Computed values

SrCaAs2O7 [P-1, #2] was studied in r²SCAN, where its elastic constant C44 equals 28.9 GPa, its elastic constant C55 equals 40.7 GPa, its elastic constant C66 equals 27.0 GPa, its elastic constant C14 equals -0.9 GPa, its elastic constant C15 equals -4.5 GPa and its elastic constant C16 equals -2.9 GPa. Within r²SCAN, the 121Sb Mössbauer effect in ZrPdSb [Pnma, #62] is found to have a Sb Mössbauer shift δ (w.r.t. InSb) of 2.68 mm/s, an antimony nuclear quadrupole coupling e²Qq of -5.01 mm/s, a Vzz(Sb) of 11.4 ×10²¹ V/m² and a ηQ(Sb) of 0.57. Zr3GeO [Cmcm] was studied in r²SCAN, where its average interband contribution to Im(ε) in the 800–2500 nm range equals 35. Within r²SCAN, Hf2VFe5B2 [P4/mbm, #127] is found to have a magnitude of CQ(V) of 0.712 MHz, a highest ν_NQR(V) of 0.153 MHz, a Vzz(B) of -0.05 ×10²¹ V/m², a ηQ(B) of 0.82, a magnitude of CQ(B) of 0.044 MHz and a highest ν_NQR(B) of 0.025 MHz. Within r²SCAN, Rb3LiCa2F9 [P-3m1, #164] is found to have a magnetization M of 0.07 Bohr magnetons per atom. Within r²SCAN, CoRh4ZnGa2 [P4/mmm, #123] is found to have an average interband contribution to Im(ε) in the 800–2500 nm range of 28. Ti2MoSi6 [C222] was studied in r²SCAN, where its modulus of rigidity (G) equals 147 GPa, its tensile modulus equals 343 GPa, its transverse contraction ratio equals 0.17, its crystallographic density Dx equals 4.85 g/cm^3, its modulus of hydrostatic compression equals 171 GPa and its Ranganathan–Ostoja-Starzewski anisotropy index equals 0.11. Within r2SCAN+rVV10, In2Se [P-3m1, #164] is found to have a Re εr at 633 nm wavelength of 12 and an ε″(633 nm) of 26. Sr2BiSnS5 [Cmc2_1, #36] was studied in r2SCAN+rVV10, where its number of electrons in occupied 6s states per Bi atom equals 2.0, its occupied Bi 6s band center relative to the Fermi level equals -11.63 eV, its number of electrons in occupied 6p states per Bi atom equals 2.2, its number of electrons in occupied 5s states per Sn atom equals 1.4, its occupied Sn 5s band center relative to the Fermi level equals -8.17 eV and its number of electrons in occupied 5p states per Sn atom equals 2.0. Within r²SCAN, Mg3IrPd2Sn3 [P-62m, #189] is found to have a number of electrons in occupied 5d states per Ir atom of 8.5, an occupied Ir 5d band center relative to the Fermi level of -2.59 eV, a number of electrons in occupied 4d states per Pd atom of 9.5, an occupied Pd 4d band center relative to the Fermi level of -3.45 eV, a number of electrons in occupied 5s states per Sn atom of 1.6 and an occupied Sn 5s band center relative to the Fermi level of -7.63 eV. In experiments on Mo2FeB2 (P4/mbm), the volume is 10.60 Å³/atom (diffraction). Mo2FeB2 [Immm, #71] was studied in r²SCAN, where its average volume per atom equals 10.4 Å^3/atom. MgAgAu6 [P-6m2, #187] was studied in r²SCAN, where its formation energy per atom equals -0.22 eV atom⁻¹.